Calculated properties

PBE predicts that InGa3As2Sb2 (space group P3m1) (+1.6% biaxial strain in the (0001) plane) has a lattice constant a of 4.360 Å and a lattice constant c of 14.14 Å.
HSE06 predicts that TiGe2O6 (001) (space group C2/c) (film 7.9 angstroms in thickness) has an electron affinity of 7.17 eV.
PBEsol predicts that EuZn2As2 (space group P-3m1) has a largest spin moment on one atom of 6.730 μB. Experiment gives EuZn2As2 (P-3m1) an ordered moment of 7.33 μB (single crystal, for Eu, 4 K, single-crystal neutron diffraction).
PBEsol gives TiGe2 (010) (space group Immm) (film 7.0 angstroms in thickness) a density of states within about 0.2 eV of the Fermi level of 0.631 states/eV per atom.
PBE+D3(BJ) predicts that a neutral Zr vacancy in ZrSeTe (space group P3m1) (27-atom cell) has a density of states within about 0.4 eV of the Fermi level of 0.376 states/eV per atom.
PBEsol gives YGe2TaO8 (space group I-4) a static dielectric constant of 21.3.
LDA predicts that Al2BN3 (100) (space group Cmc2_1) (film 8.9 angstroms in thickness) (remark: doubtful: it includes the strain energy of another functional's geometry) has a surface energy of 2.93 J/m².
PBE+D3 gives Ag2O3 (010) (space group Fdd2) (film 12.9 angstroms in thickness) (remark: doubtful: it includes the strain energy of another functional's geometry) a surface energy of 1.32 J/m².
mBJ predicts that KCrS2 (space group R-3m) has a largest spin moment on one atom of 2.833 μB. Experimentally, it has an ordered moment of 3.04 μB (for Cr, powder neutron diffraction).
MACE-MPA-0 (machine-learned potential) predicts that neutral V_Te in RbFeTe2 (space group C2/c) (32-atom supercell, elemental reference states) has a formation energy of 1.26 eV.
WC predicts that Al substituting for Hg (site 1 of 4) in CdHg3Te4 (space group Pmm2) (1 in 12) has a computed gap between filled and empty levels of 0.000 eV.
PBE+D3(BJ) predicts that N_S (site 2 of 6) in TaMo3S6Se2 (space group Pm) (1/12 substitution) has a substitution energy of 1.51 eV.
r2SCAN+D3(BJ)-ATM gives a neutral N interstitial in GeSi5N8 (space group I-4) (28-atom cell, from the pure elements) (remark: doubtful: it includes the strain energy of another functional's geometry) a formation energy of 4.12 eV.
CHGNet 0.3.0 (machine-learned potential) predicts that Fe3Co2 (0001) (space group R-3m) (film 12.3 angstroms in thickness) has a surface energy of 1.56 J/m².
optB88-vdW predicts that Ru2Rh (001) (space group Cmcm) (film 6.4 angstroms in thickness) has a work function of 5.34 eV.
r2SCAN predicts that Sr substituting for Ba in BaCaTi2O6 (space group Amm2) (1 in 4) has a substitution energy of -0.22 eV.
LDA predicts that CuInSn2O6 (space group R3) (remark: doubtful: it includes the strain energy of another functional's geometry) has a formation energy of -1.66 eV per atom.
PBEsol predicts that TiMoSi2 (100) (space group Pmn2_1) (film 5.9 angstroms in thickness) has a work function of 4.49 eV.
PET-OMAD-S (machine-learned potential) gives In3PAs2 (100) (space group Imm2) (film 6.4 angstroms in thickness) a surface energy of 0.60 J/m².
r2SCAN+rVV10 predicts that HT-clinoenstatite MgSiO3 (001) (film 4.9 angstroms in thickness) (remark: doubtful: it includes the strain energy of another functional's geometry) has a surface energy of 1.35 J/m².
HSE06 predicts that a thin film exposing the (11-20) face of CdHgS2 (≈8-Å-thick layer) has a computed smallest direct gap of 2.323 eV.
LDA gives wolframite-type ScTaO4 (001) (film 10.3 angstroms in thickness) a computed smallest direct gap of 3.182 eV.
LDA gives AlGa3As4 (010) (space group Cm) (film 6.0 angstroms in thickness) an ionization energy of 5.55 eV.
r2SCAN+rVV10 gives a nanosheet of Sn2BiNbO6 (space group R3) (1-layer) an electron effective mass of 8.33 electron masses.